Computed values

At the r²SCAN level, a Rh-on-Pd substitution in delafossite PdCoO2 (1/7 substitution) shows a unit-cell parameter a of 2.820 Å, a unit-cell parameter c of 17.75 Å, an avg. dopant–NN distance (2 neighbors) of 1.996 Å and a relative change in volume per atom of -0.422 %.
According to r²SCAN, a Bi-on-Ge substitution (next to 2 Ge and 2 Sn) in Ge1 Sn1 [Cm] (1/18 substitution) has a unit-cell parameter a of 14.41 Å, a b-axis lattice constant of 4.391 Å, a unit-cell parameter c of 6.157 Å, an avg. dopant–NN distance (4 neighbors) of 2.858 Å and a relative change in volume per atom of 2.294 %.
According to r²SCAN, a Mn-on-Ti substitution in Ge1 Pd1 Ti1 [P31m] (1/9 substitution) has a unit-cell parameter a of 6.599 Å, a unit-cell parameter c of 3.713 Å, an avg. dopant–NN distance (11 neighbors) of 2.844 Å and a relative change in volume per atom of 0.174 %.
At the r²SCAN level, hcp gold [P6_3/mmc] (remark: doubtful: the k-mesh, or the interpolation on it, may be too coarse) shows a unit-cell parameter a of 2.884 Å and a unit-cell parameter c of 4.901 Å. When Au (P63/mmc) is measured, a = 2.9, c = 4.88 Å (diffraction).